Computed values

At the HSE06 level, the (100) surface of Si2CGe in C2 (17.2 Å film) shows an ionization potential of 5.3 eV.
At the optPBE-vdW level, orthorhombic BaAu2GeTe4 in I222, no. 23 (remark: doubtful: it includes the strain energy of another functional's geometry) shows an E_form of -0.5 eV per atom.
At the PBEsol level, the (100) surface of Ti2Si in I4/mcm (6.1 Å film) shows an electronic density of states near the Fermi level (within about 0.2 eV) of 0.997 states/eV per atom.
At the TM level, V_Y× in rhombohedral Ca5Y3S8 in R-3m, no. 166 (32-atom cell) shows an electronic density of states near the Fermi level (within about 0.4 eV) of 0.204 states/eV per atom.
According to PBEsol, the (100) monoclinic MgTl2Cl4 surface in C2/m, no. 12 (11.6 Å film) has an ionization potential of 6.3 eV.
At the PBEsol level, the (001) orthorhombic WMo2Si6 surface in Fmmm, no. 69 (13.6 Å film) shows a γ_surf of 2.4 J m-2.
At the vdW-DF3-opt2 level, ZrTa3Pt2Ge4 in Cm (remark: doubtful: the cell and its end members may not have kept one structure) shows a ΔE_mix vs. C2/m Zr2PtGe2 and C2/m Ta2PtGe2 of 14.79 meV atom⁻¹.
Measurements on InSe (P63/mmc) find a band gap of 1.34 eV (as the energy of the lowest free exciton, at 17 K, by optical absorption, on a single crystal). According to r²SCAN+D3(BJ), beta-indium(II) selenide has a calculated largest energy gap near the Fermi level of 0.908 eV and a calculated occupied-unoccupied gap of 0.908 eV.
At the r²SCAN+SOC level, V_Pd× (site 5 of 6) in tetragonal Pd15AuIn4 in P4/mmm, no. 123 (40-atom cell) shows an electronic density of states near the Fermi level (within about 0.4 eV) of 0.739 states/eV per atom.
At the PBEsol level, Mn_Fe in orthorhombic FePt2Cu in Pmmm, no. 47 (1 in 8) shows a lattice parameter a of 3.567 Å, a unit-cell parameter b of 3.872 Å, a cell length c of 3.892 Å, an average of the 12 shortest interatomic distances from the doping site of 2.682 Å and a lattice volume change on a per-atom basis of 0.280 %.
According to r²SCAN, monoclinic ordered Hf2.5Zr0.5Co in Cm, no. 8 has an E_form of -0.2 eV per atom.
According to r²SCAN, a (100) film of Cr5Mn (about 13 Å thick ({100} on the underlying cubic axes), with Ti for the outermost Cr) (remark: doubtful) has an electronic density of states near the Fermi level (within about 0.2 eV) of 0.525 states/eV per atom, a spin polarization near the Fermi level of 3.27 % and a largest atomic spin magnetic moment of 2.989 Bohr magnetons.
According to rVV10, orthorhombic NbMo2ReS8 in Pmm2, no. 25 has an electronic density of states near the Fermi level (within about 0.4 eV) of 0.434 states/eV per atom.
At the PBEsol level, Ni_Zn in monoclinic La3Pt4Zn4 in C2/m, no. 12 (1 in 12) shows a substitution energy E_sub of 0.6 eV.
According to LDA, V_Cl× in rorisite (CaFCl) (under +1.2% of biaxial strain in the (001) plane, 24-atom cell, from the pure elements) (remark: doubtful: it includes the strain energy of another functional's geometry) has a ΔE_f of 5.1 eV.
At the HSE12 level, the (10-11) rhombohedral Co2Al3 surface in R-3m, no. 166 (4.7 Å film) shows a calculated bandgap energy of 0.0 eV.
According to HSE06, trigonal RuRh2 in P-3m1, no. 164 has an electronic density of states near the Fermi level (within about 0.2 eV) of 0.818 states/eV per atom and an avg. Fermi velocity v_F of 7.036 10⁵ m/s.
According to HSE06, the (001) monoclinic MgAgF4 surface in P21/c, no. 14 (10.8 Å film) has an electronic density of states near the Fermi level (within about 0.2 eV) of 0.370 states/eV per atom.
According to HSE06, N_O (site 2 of 3) in monoclinic Sn5O6 in P21/c, no. 14 (1 in 24) (remark: doubtful: it includes the strain energy of another functional's geometry) has a substitution energy E_sub of 4.8 eV.
According to HSE06, Sn_In (site 1 of 4) in orthorhombic RhIn5 in Pmma, no. 51 (1 in 20) has a substitution energy E_sub of 0.2 eV.
According to SevenNet-0 (machine-learned potential), rhombohedral BaAgF6 in R-3m, no. 166 has an elastic modulus C44 of 11.15 GPa, a ν_H of 0.378, an aggregate compressional wave velocity V_P of 3.799 km s⁻¹, an isotropic aggregate V_S of 1.681 km s⁻¹ and a Debye temperature from elastic constants of 225.8 K.
At the BEEF-vdW level, a sheet of tetragonal Pd5SnSe2 in I4/mmm, no. 139 (1 layer) shows a work function Φ of 5.2 eV.
According to HISS, the (100) tetragonal Sr2TiPtO6 surface in I4/m, no. 87 (8.2 Å film) (remark: doubtful: it includes the strain energy of another functional's geometry) has a γ_surf of 1.5 J m-2.
At the PET-MAD-S 1.6 (machine-learned potential) level, the (11-20) rhombohedral AuIn4Sb surface in R-3m, no. 166 (4.6 Å film) shows a γ_surf of 0.5 J m-2.
According to HSE06, monoclinic Zn5CdS2SeTe3 in Cm, no. 8 has a volume of 26 Å³ per atom.
At the r²SCAN level, cubic BeZn3S4 in P-43m, no. 215 shows a directionally averaged hole effective mass (harmonic mean) of 0.475 m_0, an isotropic shear modulus μ (Hill approximation) of 42.48 GPa, a Hill Young's modulus E_H of 109.2 GPa, an elastic modulus C11 of 120.9 GPa, an elastic modulus C12 of 66.60 GPa and an elastic modulus C44 of 57.35 GPa.
According to PBEsol, the (010) surface of Rb2CdFCl3 in Immm (12.9 Å film) has an electron affinity χ of 2.9 eV.
According to PBEsol, N substituting for O in PuOF in P4/nmm (1 in 8) has a net μ_spin per cell of 39 Bohr magnetons and a largest atomic spin magnetic moment of 4.253 Bohr magnetons.
At the SCAN level, YAgZrS4 in Imma shows a volume of 23 Å³ per atom.
At the DD-RSH-CAM+SOC level, monoclinic LaCuS2 in P21/c, no. 14 shows a calculated largest energy gap near the Fermi level of 2.451 eV and a calculated occupied-unoccupied gap of 2.451 eV.
According to r²SCAN+rVV10, cubic HfFe4Pd in F-43m, no. 216 has an electronic density of states near the Fermi level (within about 0.4 eV) of 0.679 states/eV per atom, a spin polarization near the Fermi level of -56.23 % and a largest atomic spin magnetic moment of 2.650 Bohr magnetons.
At the r²SCAN level, Zn substituting for Cu in CuHf2Bi3 in P-4m2 (1 in 4) shows an electronic density of states near the Fermi level (within about 0.4 eV) of 0.520 states/eV per atom.